Simulation summary

Task: estimate the PBEsol result for tetragonal NbW7 (P-4m2) (remark: doubtful).
Answer: density of electronic states g(E) within roughly 0.2 eV on either side of the Fermi level 0.445 states/eV per atom

Task: estimate the PBEsol result for orthorhombic PdLiKBr4 (Pmmm).
Answer: calculated minimum direct band gap 0.876 eV

Q: What does LDA give for orthorhombic TiSi2O6 (C222) (biaxial ε∥ = +2.4%, (100) plane) (remark: doubtful)?
A: The hole effective mass (harmonic mean over directions) is 1.971 mₑ.

Q: What does LDA give for SiC3 (P-4m2) (+4.5% biaxial strain in the (001) plane)?
A: The static relative permittivity is 8.7.

Task: estimate the SevenNet-0 (machine-learned potential) result for Ti2CoCu (P4/mmm) (+1% biaxial strain in the (100) plane).
Answer: E(ε) − E(0) 0.004 meV per atom and avg. in-plane stress (+ = tension) -0.055 GPa

Q: What does PBEsol give for cubic TiSnO3 (Pm-3m)?
A: The bulk modulus is 192 GPa.
As measured, TiSnO3 (R-3) has a bulk modulus of 23 GPa (synchrotron powder diffraction in a diamond anvil cell to 19 GPa).

Task: estimate the SevenNet-0 (machine-learned potential) result for orthorhombic PdPtFeCr (Pmm2).
Answer: formation enthalpy -0.17 eV per atom

Task: estimate the optB88-vdW result for GaAlPSb (Pmm2) (on the lattice of GaAlAsSb) (remark: without LO-TO splitting).
Answer: top zone-centre optical mode 342 cm^-1

Task: estimate the PBEsol result for trigonal NbMoN (P3m1) (with the lattice vectors of TaNbN).
Answer: density of electronic states g(E) within roughly 0.2 eV on either side of the Fermi level 0.671 states/eV per atom and mean Fermi speed 5.207 10⁵ m/s

Q: What does PBE give for rhombohedral ordered GaP0.6As0.4 (R3m) (biaxial ε∥ = -1.5%, (0001) plane)?
A: The calculated minimum direct band gap is 0.882 eV.
Experimentally, GaP0.6As0.4 (alloy, F-43m) has a smallest direct gap of 2.16 eV (polycrystal, 1e+17 carriers per cm³, 300 K, electroreflectance).

Task: estimate the PET-MAD-S 1.6 (machine-learned potential) result for tetragonal ordered Zr0.5Hf0.5N (P4/mmm).
Answer: elastic constant C44 91.57 GPa, νH 0.253, longitudinal wave speed cL in a polycrystal 6.131 km/s, vt (polycrystal) 3.527 km/s and Debye characteristic temperature from elastic data 510.9 K

Task: estimate the PET-OMat-S (machine-learned potential) result for sinoite (disilicon dinitride oxide) (under uniaxial strain of +2% in the [100] direction).
Answer: E(ε) − E(0) 4.082 meV per atom and tension-positive uniaxial stress 5.478 GPa